Within optB88-vdW, monoclinic NbTe2 (C2/m, No. 12) (at 1.5 GPa) is found to have a density of states at the Fermi level of 0.406 states/eV per atom.
cubic BaTiO3 (Pm-3m, No. 221) (relaxed from Pmmm) was studied in PBEsol, where its density equals 6.181 g/cm³, its mean distance to the nearest neighbour equals 2.150 Å, its lattice constant a equals 3.972 Å and its shortest distance from Ti to another atom equals 1.986 Å. Experiment gives it a density of 6.02 g/cm³ (cubic) and a = 4.012 Å (cubic perovskite, above 200 C).
InGa7Se7S (P3m1, No. 156) (shear strain of +0.75% between the [1-100] and [0001] directions) was studied in r²SCAN+D3(BJ), where its mean distance to the nearest neighbour equals 2.457 Å, its shortest distance from S to its first shell of neighbours equals 2.385 Å and its longest distance from S to its first shell of neighbours equals 2.385 Å.
MnCO3 (R-3c, No. 167) (at 5 GPa) was studied in MACE-MPA-0 (machine-learned potential), where its lowest optical phonon at the zone centre (negative if imaginary) equals 136.5 cm⁻¹.
Within PBEsol, HfV (P-6m2) (at 5 GPa) is found to have a volume of 17.2 Å³ per atom.
Within LDA, intermetallic TiTaWMo (Cmm2, No. 35) (+1.6% equibiaxial strain in (010), other strain components zero) is found to have a mean distance to the nearest neighbour of 2.722 Å, a shortest distance from Ta to its first shell of neighbours of 2.769 Å and a longest distance from Ta to its first shell of neighbours of 2.791 Å.
CsKCdSe2 (cesium potassium cadmium selenide) (P-4m2, No. 115) (using the CsKMgSe2 cell parameters) was studied in vdW-DF-C09, where its calculated smallest direct gap equals 1.250 eV.
RbF (rubidium fluoride) (F-43m, No. 216) was studied in r2SCAN, where its shear modulus (Hill average) equals 1.89 GPa, its Young's modulus (Hill average) equals 5.48 GPa, its energy relative to the rocksalt structure equals 121.6 meV/atom and its Poisson's ratio (Hill average) equals 0.454. Experiment gives RbF (NaCl structure, Fm-3m) a Young's modulus of 33.35 GPa (polycrystal, 298 K, Voigt-Reuss-Hill average of single-crystal constants, from single-crystal elastic constants). Experiment gives RbF (rock salt, Fm-3m) a shear modulus of 12.74 GPa (single crystal, 300 K, Hill average from single-crystal constants, ultrasonic pulse) and a Poisson's ratio of 0.299 (295 K, Hill average of single-crystal constants, ultrasonic pulse).
InAl2AsBi2 (Cm, No. 8) was studied in PET-OMAD-S (machine-learned potential), where its volume equals 30.3 Å³ per atom.
Pb5CdS4Se2 (C2/m, No. 12) was studied in PW91 (remark: doubtful: it includes the strain energy of another functional's geometry), where its formation energy equals -0.54 eV per atom.
Ta3AlC2 (P63/mmc) (+3.6% biaxial strain in the (0001) plane) was studied in RPBE, where its density of states within about 0.4 eV of the Fermi level equals 0.337 states/eV per atom, its energy relative to the unstrained cell equals 42.12 meV/atom and its mean in-plane stress, positive in tension equals 12.30 GPa.
Within HSE06@PBE, 6H-ZnS (under biaxial strain of +0.8% in the (0001) plane) is found to have a calculated band gap of 3.34 eV. Measurements on unstrained ZnS (6H, P63mc) find a band gap of 3.84 eV.
Within optB88-vdW, RuFe2Pt (P4/mmm) (+1% biaxial strain in the (001) plane) is found to have a magnetic moment of 0.00 μB per atom.
L12 Ag3In (+3% [001] uniaxial strain) was studied in MACE-MPA-0 (machine-learned potential), where its volume equals 19.1 Å³ per atom. In experiments on unstrained Ag3In (Pm-3m), the volume is 17.79 Å³/atom (diffraction).
Within PBEsol, Fe2CoNi (P4/mmm) (-2.25% uniaxial strain along [100], other dimensions held) is found to have a magnetic moment of 1.70 μB per atom.
HfSnS4 (hafnium tin sulfide) (P-3m1, No. 164) was studied in PET-OMAD-S+D3(BJ) (machine-learned potential), where its volume equals 20.7 Å³ per atom.